* 2H delafossite AgCoO₂ (11-20), 5.8 Å thin film: DFT-PBE (remark: doubtful: the gap is so narrow that the bands may be crossed or inverted) calculated band gap 0.04 eV
* MoWO6 (P4/mmm): DFT-PBEsol (remark: doubtful: the gap is so narrow that the bands may be crossed or inverted) calculated band gap 0.05 eV
* Al2 As3 Ga1 (P3m1), neutral V_As (next to 4 Al), 24-atom supercell: rSCAN (remark: doubtful: the moment doesn't fit the electron count, so bands are partly filled on this k-mesh) net spin moment of the cell 0.779 μB, largest spin moment on one atom 0.056 μB
* zincblende ZnS (110) (F-43m), 7.6 Å thin film: DFT-PBEsol ionization potential 6.06 eV [measured: ionisation energy = 7.5 eV ((110) face, photoemission)]
* L12 MnPt₃ (111), 11.3 Å thin film: DFT-PBE work function 5.17 eV
* ferroelectric LiTaO₃ (R3c), neutral V_O, 40-atom supercell: DFT-PBEsol mean outward shift of the defect site's first shell of neighbours 0.024 Å, largest shift of a host atom 0.114 Å
* Al10 As4 P1 Sb5 (P1), neutral Alᵢ, 40-atom supercell, elemental reference states: DFT-PBEsol formation energy 2.13 eV
* Hf1 O4 Ti1 (100) (P-42₁m), 7.1 Å thin film: DFT-PBEsol ionization potential 7.58 eV
* Cs1 K1 Pt4 Se6 (R3m): DFT-HSE06 (remark: doubtful: it includes the strain energy of another functional's geometry) energy of mixing from CsPt2Se3 and KPt2Se3 in the R-3m structure 5.795 meV/atom
* Ca3NAs (Pnma), (001) surface, 6.6 Å film: DFT-PBEsol ionization potential 2.19 eV
* 3R-CuGaO₂ (11-20), 7.4 Å thin film: DFT-r2SCAN surface energy 1.22 J/m2
* O4 Sn1 Ti1, slab cut parallel to the (010) plane, ~10 Å thick ({110} of the parent tetragonal lattice), outermost O replaced by Se: revPBE density of states within about 0.2 eV of the Fermi level 0.181 states/eV per atom
* orthorhombic PdSn (100), 12.3 Å thin film: rev-vdW-DF2 work function 4.43 eV
* Mg2AsH (P4/mmm), Te substituting for As, 1 in 8: DFT-PBE (remark: doubtful: it includes the strain energy of another functional's geometry) substitution energy 0.02 eV
* N1 Ti1 Zr1 (100) (Pmn2₁), 7.8 Å thin film: DFT-PBEsol work function 3.10 eV
* periclase (MgO), neutral V_Mg, O-rich environment, 32 atoms per supercell: DFT (LDA) (remark: doubtful: it includes the strain energy of another functional's geometry) formation energy 2.96 eV
* SnGe3Te4 (R3m): PET-OMAD-S (machine-learned potential) energy of mixing from GeTe and SnTe in the R3m structure 18.28 meV/atom
* Ge1 Ni1 Pd1 Si1 (100) (Pmn2₁), 10.0 Å thin film: DFT-PBE work function 4.59 eV
* O3 Sn1 Zn1 (001) (C2/m), 11.8 Å thin film: HSE06@PBE electron affinity 5.90 eV
* Bi2 Ge1 Te4 (R3m), 2D slab, 1L: DFT (LDA) (remark: doubtful) ionization potential 4.79 eV
* B4N3P (R-3m): PET-MAD-S 1.6+D3(BJ) (machine-learned potential) lowest optical phonon at the zone centre (negative if imaginary) 50.32 cm⁻¹
* Bi1 Ga1 Ni1 Zn1 (11-20) (P3m1), 8.1 Å thin film: RPBE work function 3.85 eV
* C3 Mo1 W2 (P-6m2), B_C (next to 6 W), 1 out of 12: PET-OMat-S (machine-learned potential) substitution energy 0.47 eV
* Ba2 O9 Sr1 Ti3 (Pm), Fe_Ti (site 1 of 2), 1 out of 6: DFT-r2SCAN lattice constant a 5.645 Å, lattice constant b 3.944 Å, lattice constant c 8.960 Å, mean distance from the doped site to its 6 nearest neighbours 1.983 Å, change in volume per atom -0.649 %